Simulation summary

With PET-MAD-S 1.6 (machine-learned potential), we obtain for Mo2RhIr [Pmmm] a volume of 14.7 Å³ per atom.
Calculations on Ta$_2$W$_2$Cu [I4/mmm] with HSE06 yield a volume of 16.0 Å³ per atom.
With r2SCAN, we obtain for HfTi2WN4 [Pmm2] a volume of 10.1 Å³ per atom.
Calculations on MgHg$_2$Zn$_3$Se$_6$ [P3m1] with PBEsol yield a volume of 25.1 Å³ per atom.
With r2SCAN, we obtain for SrAuAs [Cmcm] a volume of 24.8 Å³ per atom.
Calculations on In$_2$GaAlP$_4$ [Pm] (-2% axial strain in the [010] direction) with GFN1-xTB (tight binding) yield a volume of 23.7 Å³ per atom.
Calculations on Nb4VCrMn6 [I4/mmm] with PBEsol yield a volume of 13.0 Å³ per atom.
With PET-OMat-S (machine-learned potential), we obtain for Mn$_5$Hg$_3$S$_8$ [P3m1] (remark: not the ground state) a volume of 24.0 Å³ per atom.
With HSE06, we obtain for Al$_4$SnSb [P4/mmm] a volume of 23.0 Å³ per atom.
Calculations on NaBaAs [P4/nmm] with PET-OMat-S (machine-learned potential) yield a volume of 31.0 Å³ per atom.
Calculations on GeSi$_4$ [I$\bar{4}$m2] with LDA yield a volume of 20.0 Å³ per atom.
With PBEsol, we obtain for SrGa$_2$O$_4$ [P2$_1$/m] a volume of 12.1 Å³ per atom. Experimentally, SrGa2O4 (P21/c) has a volume of 14.42 Å³/atom (diffraction).
Calculations on Hg$_4$SSe$_2$Te [R3m] with r²SCAN+SOC yield a volume of 29.7 Å³ per atom.
With MACE-MPA-0 (machine-learned potential), we obtain for AgCNS [R3m] a volume of 23.4 Å³ per atom. Experimentally, AgCNS (C2/c) has a volume of 17.71 Å³/atom (diffraction).
With optB88-vdW, we obtain for SrAgGaN [P4/nmm] a volume of 19.6 Å³ per atom.
Calculations on Y$_2$ZrRh$_3$ [P$\bar{3}$m1] with PET-OMat-S (machine-learned potential) yield a volume of 19.4 Å³ per atom.